First-principles data

formula & space group & case & theory & remark & result & experiment \\
\hline
orthorhombic Cu$_{2}$Rb$_{2}$OSe & No. 38 & - & DFT (r2SCAN) & without LO-TO splitting & highest phonon wavenumber at q = 0 (without LO–TO splitting) 603 cm-1 & - \\
rhombohedral Ta$_{2}$V$_{3}$Mn intermetallic & No. 166 & - & DFT (r2SCAN) & - & ρ$_{calc}$ 10.93 g/cm^3; average nearest-neighbor distance 2.594 angstrom; cell length a 5.017 angstrom; c 11.91 angstrom; average distance from the Mn site to its 6 nearest neighbors 2.457 angstrom & - \\
cubic Sc$_{3}$InO (scandium indium oxide) & No. 221 & - & MACE-MPA-0 (machine-learned potential) & - & formation energy per atom -1.54 eV per atom & - \\
monoclinic ordered Al$_{0.5}$Ga$_{0.5}$S & No. 8 & - & SG4 & doubtful: it includes the strain energy of another functional's geometry & formation energy per atom -0.68 eV per atom & - \\
orthorhombic Bi$_{2}$ZrO$_{5}$ (bismuth zirconium oxide) & No. 36 & - & hybrid DFT (HSE06) & doubtful & directionally averaged hole effective mass (harmonic mean) 2.823 m_0 & - \\
tetragonal Cs$_{2}$BaH$_{4}$ (cesium barium hydride) & No. 139 & - & DFT (r2SCAN) & without LO-TO splitting & highest phonon wavenumber at q = 0 (without LO–TO splitting) 1009 cm-1 & - \\
orthorhombic MgSc$_{2}$Co$_{2}$ intermetallic & No. 71 & at 1.5 GPa & rVV10+U & - & DOS near E$_{F}$ (about ±0.2 eV) 0.702 states/eV per atom & - \\
K2NiF4-type MnSr$_{2}$O$_{4}$ & - & +2.4% biaxial strain in the (100) plane & r²SCAN-L & not the ground state & net magnetic moment μ 0.43 μB/atom & - \\
hexagonal KLuO$_{2}$ (potassium lutetium oxide) & No. 194 & +6.75% shear strain between [1-100] and [11-20] & hybrid DFT (HSE06) & - & computed band gap 5.21 eV & - \\
orthorhombic Mg$_{3}$HgTe$_{2}$Se$_{2}$ & No. 35 & - & LAK & - & average volume per atom 31.4 Å³ per atom & - \\
tetragonal MgCoGe (magnesium cobalt germanide) & No. 129 & -0.75% biaxial strain in the (001) plane & DFT (r2SCAN) & - & cell length a 3.827 angstrom; c 6.149 angstrom; ρ$_{calc}$ 5.747 g/cm^3; average nearest-neighbor distance 2.489 angstrom; shortest center-to-vertex distance in the Co coordination polyhedron 2.360 angstrom; distance from cobalt to the furthest atom in its first coordination sphere 2.360 angstrom & unstrained MgCoGe (P4/nmm): a = 3.896, c = 6.193 Å (X-ray diffraction) \\
tetragonal Ca$_{2}$InGaN$_{2}$ (calcium indium gallium nitride) & No. 99 & at 9 GPa & DFT (r2SCAN) & - & volume change -8.741 % & - \\